Computed values

According to G₀W₀@r2SCAN, monoclinic BiScO4 (P2/c) has a theoretical band gap by G0W0 of 2.72 eV.

At the r2SCAN level, orthorhombic Cu2SnTeS2(310) surface (Cmc21) shows a surface energy of 0.3 J/m2.

At the r2SCAN level, CaLaFeTiO6 (Pc) shows a largest atomic moment of 3.89 μB, a magnetisation of 0.00 T and a lead of parallel spins over the best other order of -24 meV per magnetic atom.

According to r2SCAN, tetragonal BaPdIn2Sn(001) surface (I4mm) (remark: on the Ba side of (001), O next to Ba, H to Sn) has an energy of H2O's fragments side by side in r2SCAN of -0.80 eV.

At the r2SCAN level, rhombohedral PbNb2O6(0001) surface (R3m) (remark: may be polar) shows a surface energy of 0.9 J/m2.

According to r2SCAN, neutral V_Sr in orthorhombic SrMg2Pd (Cmcm) (under strontium-rich conditions) has a defect formation energy of 2.2 eV.

At the r2SCAN level, hexagonal Ti2AsS (P-6m2) shows a density of 5.15 g/cm³, a cohesive energy of 5.08 eV/atom and a states at Fermi level of 0.555 per eV per atom.

According to r2SCAN, tetragonal SrPd2Al9(112) surface (I41/amd) has a surface energy of 0.9 J/m2.

At the a fit to the RPA's screening (on r2SCAN's bands) level, monoclinic Ca3PbTi4O12 (Pm) shows an inverse range of the screening of 1.42 Å⁻¹.

According to r2SCAN, cubic GdAlF6 (Fm-3m) has a volume of 16 Å³/atom.

At the r2SCAN level, hexagonal Ba2Pd12Ge7 (P-6) shows a volume of 18 Å³/atom.

At the a search for hops corrected in HSE06 (with a learned potential, which alone relaxed some or all structures) level, LiAl5O8 (P4332) shows a migration barrier for interstitial Cu along the easiest path, by HSE06 of 1.253 eV.

According to r2SCAN+U, Fe5Cr(PO4)6 (R3) has a theoretical band gap of 1.3 eV.

At the r2SCAN+D4 level, chalcostibite CuSbS2 (Pnma) shows a volume of 21 Å³/atom. As measured, CuSbS2 (Pnma) has a volume of 20.69 Å³/atom (diffraction).

According to r2SCANh, orthorhombic Ba5Bi2O2 (Pnma) has a theoretical band gap of 1.6 eV.

At the r2SCAN level, monoclinic Ga8Nb7SbO32(203) surface (Cm) shows a surface energy of 0.8 J/m2.

At the r2SCAN level, Hf12Zn12SiN4 (F-43m) (no spin) shows a volume of 15 Å³/atom.

At the r2SCAN level, Zr6P2N (C2/m) shows a volume of 18 Å³/atom.

According to DD-RSH-CAM with spin-orbit coupling, rhombohedral Ba2La2MgTi3O12 (R-3m) has a theoretical excess of the least direct gap over the band gap by DD-RSH-CAM of 0.00 eV.

According to r2SCAN, the (11-20) surface of Fe4RhAl2 (R-3m) has a surface energy of 2.1 J/m2.

At the r2SCAN+rVV10 level, hexagonal Lu3PdAl3Ge2 (P-62m) shows a bulk modulus of 105 GPa.

According to HSE06, Ba3GeO (Pnma) has a theoretical band gap of 0.6 eV. As measured, Ba3GeO (Pnma) has an optical gap of 0.58 eV (at an unstated temperature, by diffuse reflectance, on a polycrystal).

At the r2SCAN level, hexagonal AuZn5(10-11) surface (P-62m) shows a work function of 4.2 eV.

At the r2SCAN level, tetragonal FeGe2 (I4/mcm) shows a volume of 14 Å³/atom.